DFT results

According to mBEEF, Cd₄Pb₂Se₅Te (P3m1, trigonal) (under 0.5 GPa) has a calculated band gap Eg of 0.76 eV.
At the HSE level, zirconium tantalum carbide (ZrTaC) (C2/m, monoclinic) shows a calculated band gap Eg of 0.00 eV.
According to HSE, SnSiGe₅C (Cm, monoclinic) has a calculated band gap Eg of 0.00 eV.
At the GGA-PBEsol level, CuRh₃ intermetallic (I4/mmm, tetragonal) shows a calculated band gap Eg of 0.00 eV.
At the DD-RSH-CAM level, GaAl₄PAs₄ (Imm2, orthorhombic) (under 1.5 GPa) shows a calculated band gap Eg of 2.28 eV.
According to HSE, PdCu2 (C2/m) has a calculated band gap Eg of 0.00 eV.
At the AM05 level, BaSiCl₄F₂ (I4/mmm, tetragonal) shows a calculated band gap Eg of 3.59 eV.
According to r²SCAN, Mo₂Al intermetallic (P6₃/mmc, hexagonal) has a calculated band gap Eg of 0.00 eV.
At the GW (G0W0@PBE) level, SrAg2PbCl6 (R-3) shows a calculated band gap Eg of 4.86 eV.
At the HSE level, VAu₃ intermetallic (P4/mmm, tetragonal) (remark: not the ground state; doubtful) shows a calculated band gap Eg of 0.00 eV.
At the PBEsol+D3(BJ) level, stibnite diantimony trisulfide (uniaxially strained by +2% along [001]) shows a calculated band gap Eg of 1.27 eV. Experiment gives unstrained Sb2S3 (orthorhombic stibnite, Pnma) a band gap of 1.7 eV (single crystal, optical absorption).
According to optB88-vdW, strontium bismuth zirconium oxide (SrBi₂ZrO₆) (R3̄, rhombohedral) (in the CaBi₂ZrO₆ lattice) has a calculated band gap Eg of 2.14 eV.
According to HSE, ScZr₄ intermetallic (I4/m, tetragonal) has a calculated band gap Eg of 0.00 eV.
At the B1WC level, Rb₂CdGeSe₄ (I4̄2m, tetragonal) (in the K₂CdGeSe₄ lattice) shows a calculated band gap Eg of 2.73 eV.
At the r2SCANh level, wurtzite beryllium monoxide (P6₃mc, hexagonal) (sheared by +1.8% between the [0001] and [11̄00] axes) shows a calculated band gap Eg of 9.41 eV. When unstrained BeO (P63mc) is measured, the band gap is 10.6 eV.
According to DD-r2SCANH, RuSbS (P21/c) has a calculated band gap Eg of 1.34 eV.
At the DD-RSH-CAM level, BeCdSSe (Pmc21) shows a calculated band gap Eg of 3.43 eV.
According to MS-B86bl, zirconium gold fluoride (ZrAuF₆) (P1̄, triclinic) has a calculated band gap Eg of 0.00 eV.
According to r²SCAN, potassium strontium tin telluride (K₂SrSnTe₄) (I4̄2m, tetragonal) (uniaxially strained by +1.5% along [100], zero transverse strain) has a calculated band gap Eg of 1.32 eV.
According to HSE, zinc blende cadmium monosulfide (F4̄3m, cubic) has a calculated band gap Eg of 1.91 eV. Measurements on it find a band gap of 2.5 eV (cubic, 298 K).
At the HSE level, IrRh₄Al₅ intermetallic (P4/m, tetragonal) shows a calculated band gap Eg of 0.00 eV.
According to DFT-LDA, wurtzite indium monoantimonide (P6₃mc, hexagonal) has a calculated band gap Eg of 0.00 eV. Experimentally, InSb (zincblende, F-43m) has a band gap of 0.17 eV (300 K).
At the HISS level, CoCr2SnO6 (R3) shows a calculated band gap Eg of 5.20 eV.
At the HSE level, strontium tin fluoride (SrSnF₆) (P312, trigonal) (sheared by +5.4% between the [112̄0] and [11̄00] axes) shows a calculated band gap Eg of 8.01 eV.
At the optB88-vdW level, LaPdGaZn intermetallic (R3m, rhombohedral) shows a calculated band gap Eg of 0.00 eV.
According to r²SCAN, lithium zinc indium oxide (LiZn₂InO₄) (I4̄2m, tetragonal) has a calculated band gap Eg of 1.54 eV.
At the DFT-LDA level, NiAs2 (C2/c) shows a calculated band gap Eg of 0.21 eV. As measured, NiAs2 (β, rammelsbergite, marcasite type, Pnnm) has a band gap of 0.05 eV (ceramic, approximate thermal gap from 400-500 K data, sintered sample, resistivity versus temperature).
According to HSE, In2AlGaAs2Sb2 (Pm) (on the lattice of In2AlGaP2Sb2) has a calculated band gap Eg of 0.74 eV.
At the GGA-PBEsol level, SiGe (C2/m) (at 2 GPa) shows a calculated band gap Eg of 0.41 eV. Experimentally, Si0.5Ge0.5 (alloy, amorphous) has an optical gap of 1.43 eV (film, hydrogenated a-Si,Ge:H, about 50 at.% Ge, magnetron sputtered, Tauc plot).
According to HSE06+D3(BJ), InSbSeTe₂ (C2/m, monoclinic) (remark: doubtful: the gap is so narrow that the bands may be crossed or inverted) has a calculated band gap Eg of 0.14 eV.
At the OFR2 level, Rh2PtInB (P4/mmm) (on the lattice of Rh2NiInB) shows a calculated band gap Eg of 0.00 eV.
According to HSE, BaBiO₂I (I4mm, tetragonal) (sheared by +2.25% between the [100] and [001] axes) has a calculated band gap Eg of 2.92 eV.